## Sr2PdAuAl4 (Amm2)
r2SCAN results
gold electric field gradient (Vzz): 16.4 ×10²¹ V/m²
(Vxx − Vyy)/Vzz at the Au site: 0.78

## Tl3SbS4 (P-1), holes
r²SCAN + spin-orbit coupling results
maximum PF/τ at 900 K: 27 ×10¹⁰ W/(m K² s)

## YNi2IrB (P4/mmm), 193Ir Mössbauer spectrum
r2SCAN results
Mössbauer quadrupole splitting of iridium: -4.03 mm/s
iridium electric field gradient (Vzz): -26.2 ×10²¹ V/m²
(Vxx − Vyy)/Vzz at the Ir site: 0.00

## Sr6IrBi2 (P-62m), Mössbauer hyperfine parameters of 193Ir
r²SCAN+rVV10 results
Mössbauer quadrupole splitting of iridium: -0.28 mm/s
iridium electric field gradient (Vzz): -1.83 ×10²¹ V/m²
(Vxx − Vyy)/Vzz at the Ir site: 0.00

## K3Cu3Th2S7 (Cmcm), on the r2SCAN structure
G₀W₀@r²SCAN, plus r²SCAN's shift by spin-orbit coupling results
calculated band gap: 2.66 eV
experimental value: optical gap = 2.49 eV (at an unstated temperature, by optical spectroscopy)

## SrMn2O6 (P-31m)
HSE06 results
calculated band gap: 0.61 eV

## Ba2RuH6 (Fm-3m)
r2SCAN results
m*_pol (electron): 3.6 m_0

## Hf3CoRh2 (P4/mmm)
r²SCAN + spin-orbit coupling results
magnetocrystalline anisotropy K: 0.025 MJ/m³
E_MAE: 0.016 meV per magnetic atom

## Ti4TaIr (C2/m)
r2SCAN results
(Vxx − Vyy)/Vzz at the Ta site: 0.38
iridium electric field gradient (Vzz): 6.78 ×10²¹ V/m²
(Vxx − Vyy)/Vzz at the Ir site: 0.58

## K2ScSi4O10F (I4/m), at 300 K
r2SCAN results
50% thermal conductivity accumulation frequency at 100 nm grain size: 107 1/cm

## vanadium(III) oxychloride (VOCl) (Pmmn)
LDA results
spin magnetic moment μS on the vanadium atom: 0.00 μB
experimental value: ordered moment = 1.48 μB (orthorhombic, for V, 4 K)

## CdZnSe2 (P-4m2), interstitial Cd (Cd_i)
r²SCAN+rVV10 with HSE06 band edges results
remark: further charges may be stable
(+2/0) thermodynamic transition level above the valence band edge: 1.73 eV
(+2/0) thermodynamic transition level below the conduction band edge: 0.11 eV

## iron pyroborate (Fe2B2O5) (P-1)
r²SCAN+U results
Curie–Weiss θ: 13 K
maximum spin-wave velocity: 1.4 km/s
spin-wave velocity along the slowest direction: 0.98 km/s

## Na2CrIr2S6 (C2/m)
r2SCAN results
iridium electric field gradient (Vzz): 8.88 ×10²¹ V/m²
(Vxx − Vyy)/Vzz at the Ir site: 0.74
abs(CQ) for Ir: 175 MHz
highest Ir NQR frequency: 95.2 MHz

## Sr4Nb2O9 (P63/m), Ti-on-Nb substitution (Ti_Nb)
r²SCAN with HSE06 band edges results
remark: further charges may be stable
(+1/-1) thermodynamic transition level above the valence band edge: 1.41 eV
(+1/-1) thermodynamic transition level below the conduction band edge: 4.00 eV

## Aurivillius-phase barium bismuth niobate, electron transport
HSE06 + spin-orbit coupling results
peak τ-scaled power factor σS²/τ at room temperature under the constraint abs(S) ≥ 100 μV K⁻¹: 11 ×10¹⁰ W/(m K² s)

## Ag8Au2Sn (C2/m)
r2SCAN results
gold electric field gradient (Vzz): 3.40 ×10²¹ V/m²
(Vxx − Vyy)/Vzz at the Au site: 0.02
abs(CQ) for Au: 44.9 MHz
highest Au NQR frequency: 22.5 MHz

## Mn6CoIr (Amm2)
r2SCAN results
iridium electric field gradient (Vzz): 9.54 ×10²¹ V/m²
(Vxx − Vyy)/Vzz at the Ir site: 0.01

## bcc lithium
r²SCAN+D3 results
longitudinal sound speed: 5.90 km/s
shear wave velocity: 2.83 km/s
Debye temperature TD: 309 K
experimental value: longitudinal speed of sound = 6030 m/s, transverse speed of sound = 2820 m/s, or 2.82 km/s (at 12 MHz), Debye temperature = 344 K (bcc)

## Cs3LiMn2Br9 (P-3m1)
r2SCAN results
magnon band width: 81 meV
spin wave stiffness parameter Dsw: 184 meV Å²
Aex: 1.5 pJ/m

## SrIrSn5 (P4/mmm), Mössbauer hyperfine parameters of 193Ir
r2SCAN results
Mössbauer quadrupole splitting of iridium: 0.99 mm/s
iridium electric field gradient (Vzz): 6.42 ×10²¹ V/m²
(Vxx − Vyy)/Vzz at the Ir site: 0.00

## Sc8Hf (I4/mmm)
r2SCAN results
mean Bader charge on hafnium atoms: -3.62 e

## Cu2CdSiSe2S2 (C2), N on S's site
HSE06 results
remark: further charges may be stable
(0/-1) thermodynamic transition level above the valence band edge: 0.48 eV
(0/-1) thermodynamic transition level below the conduction band edge: 1.39 eV

## chalcopyrite copper indium sulfide (I-42d), on the r2SCAN structure
G₀W₀@r²SCAN results
calculated direct gap Eg^dir: 1.00 eV
experimental value: band gap = 1.53 eV (chalcopyrite, 300 K)

## Ti3Nb3Sn2 (Pmm2)
r2SCAN results
Curie temperature TC: 147 K
molecular-field ordering temperature: 296 K
Curie–Weiss θ: 290 K

## CuZnW2O8 (P1)
r2SCAN results
single-axis rms displacement u_rms (Cu, 0 K): 0.041 Å
single-axis rms displacement u_rms (Zn, 0 K): 0.043 Å
single-axis rms displacement u_rms (W, 0 K): 0.027 Å
single-axis rms displacement u_rms (O, 0 K): 0.054 Å

## HfSiTe (P4/nmm), holes
r²SCAN + spin-orbit coupling results
remark: The undoped crystal's own electrons and holes change the coefficient by 10 μV/K or more up to 10²¹ per cm³ at 300 K, up to 10²¹ at 600 K and up to 10²¹ at 900 K, and the second set's often at heavier doping and lower temperature too. Those values, of which some even have their sign reversed, hang on the overlap, and on giving electrons and holes the same relaxation time. r2SCAN can close a real gap. HSE06 gives these bands no gap
S (600 K, doping 1e+18 cm⁻³): -4 uV/K
S (600 K, doping 1e+19 cm⁻³): -4 uV/K
S (600 K, doping 1e+21 cm⁻³): -6 uV/K

## FeCo2Zn (P4/mmm)
r²SCAN + spin-orbit coupling results
orbital magnetic moment of iron with spins along c: 0.048 μB
orbital moment μL of Fe for spins parallel to the a axis: 0.046 μB

## Ho(OH)2Cl (P21/m), at 300 K
r²SCAN+rVV10 results
anharmonic linewidth/frequency (heat-capacity-weighted, %): 1.8

## Sr5LaN4 (C2/m)
r2SCAN results
electronic density of states at the Fermi level N(EF): 0.12 per eV per atom
unenhanced Sommerfeld coefficient γ: 2.8 mJ/(mol K²)

## Mg2RhIr2Zn5 (P4/mbm), Mössbauer hyperfine parameters of 193Ir
r2SCAN results
Mössbauer quadrupole splitting of iridium: -1.56 mm/s
iridium electric field gradient (Vzz): -9.36 ×10²¹ V/m²
(Vxx − Vyy)/Vzz at the Ir site: 0.70

## La2Ir2Sn (Immm), Mössbauer hyperfine parameters of 193Ir
r2SCAN results
Mössbauer quadrupole splitting of iridium: 4.23 mm/s
iridium electric field gradient (Vzz): 25.3 ×10²¹ V/m²
(Vxx − Vyy)/Vzz at the Ir site: 0.72